DFT results

PBEsol+DMFT gives monoclinic Mn2PdNi3 (#10) a maximum long-time d-shell magnetic moment in the paramagnetic phase of 3.658 μB and a largest instantaneous d-shell moment m_inst of 3.793 μB.
optB88-vdW predicts that the (110) surface of RuSn (Pm-3m) (9.0 Å film) has an E_vac − E_F of 4.9 eV.
EAM (force field) gives NiCu3Al (R3m) a volume of 13 Å3/atom.
r2SCAN+rVV10 predicts that cobalt on the zinc site in orthorhombic MgZnSn (#36) (1 in 8) (remark: doubtful: it includes the strain energy of another functional's geometry) has a ΔE_sub of 0.3 eV.
hybrid DFT (HSE06) predicts that a neutral mercury-on-sulfur antisite (next to 4 Zn) in tetragonal ordered Hg0.2Zn0.8S (#82) (30-atom cell) has a calculated largest E_g near the Fermi energy of 2.583 eV.
mBEEF gives trigonal ScPbIO6(11-20) (#149) (8.1 Å film) an ionisation energy of 7.6 eV.
DFT (r2SCAN) predicts that Br substituting for Se in Nb5Se4 (I4/m) (1 in 12) has a ΔE_sub of 1.6 eV.
MACE-MPA-0 (machine-learned potential) gives tetragonal MgY2S3(100) (#139) (7.6 Å film) a surface energy γ of 0.8 J/m^2.
r2SCAN+rVV10 predicts that a two-dimensional structure of Td-tungsten(IV) telluride (1 layer) has an E_vac − E_F of 4.7 eV. Experimentally, WTe2 (Pmn21) has a work function of 4.9 eV ((001) face, laser ARPES).
DFT (LDA) predicts that tetragonal Ta4CoSi (#124) has an electronic DOS in a window of about ±0.4 eV centered on the Fermi energy of 0.788 states/eV per atom.
DSH gives In substituting for Cd in CdCr2SnO6 (R3) (1 in 4) (remark: doubtful: the moment doesn't fit the electron count, so bands are partly filled on this k-mesh) a calculated largest E_g near the Fermi energy of 3.511 eV, a calculated energy of the lowest unoccupied state relative to the highest occupied state of 0.000 eV, a cell spin magnetic moment of 24.75 μB and a highest spin moment of any atom of 3.007 μB.
DFT (r2SCAN) gives trigonal Rh7Co2(0001) (#162) (12.8 Å film) (remark: not the ground state) a calculated band gap E_g of 0.0 eV.